[optB86b-vdW] orthorhombic cobalt monophosphide: formation energy = -0.62 eV per atom [expt.: formation enthalpy -35 kcal/mol (298 K)]
[r2SCANh] X2 phase yttrium orthosilicate: computed energy band gap = 6.31 eV [expt.: optical gap 6.69 eV (8 K)]
[OFR2] cobalt triantimonide skutterudite: elastic constant C33 = 206 GPa, elastic constant C44 = 56.1 GPa, elastic constant C66 = 56.1 GPa
[r2SCAN meta-GGA] trigonal Te (space group P3121): average volume per atom = 35.5 Å³ per atom [expt.: volume 33.77 Å³/atom (diffraction)]
[revPBE] rhombohedral Bi2Te3 (space group R-3m) (remark: it relaxed far from the starting structure): unit cell dimension a = 4.472 Å, length of lattice vector c = 42.700 Å [expt.: a = 4.38, c = 30.6 Å (tellurobismuthite, natural mineral, trace Se, X-ray powder diffraction)]
[DFT (PBE)] wurtzite zinc oxide (space group P6_3mc, no. 186): unit cell dimension a = 3.279 Å, length of lattice vector c = 5.293 Å [expt.: a = 3.249, c = 5.205 Å (hexagonal)]
[RPBE] spinel zinc ferrite (space group Fd-3m, no. 227): elastic constant C33 = 194 GPa, elastic constant C44 = 75.0 GPa, elastic constant C66 = 75.0 GPa [expt.: C44 75.9 GPa (single crystal, 0 K, ultrasound velocity)]
[HSE06+D3] Tb4GaSbS9 (space group Aea2) (remark: 4f levels left out): computed energy band gap = 3.04 eV [expt.: band gap 2.44 eV (orthorhombic)]
[RPBE] YAP (yttrium orthoaluminate): compression modulus = 178 GPa [expt.: bulk modulus 192 GPa (GdFeO3-type perovskite, isothermal, from high-pressure compression)]
[PBE+D3] chalcopyrite lithium indium telluride (space group I-42d, no. 122): formation energy = -0.58 eV per atom
[revPBE] CsCl-type rhodium aluminide: unit cell dimension a = 3.015 Å [expt.: a = 2.986 Å (CsCl type)]
[BLYP] AlV4S8 (space group F-43m): formation energy = -1.03 eV per atom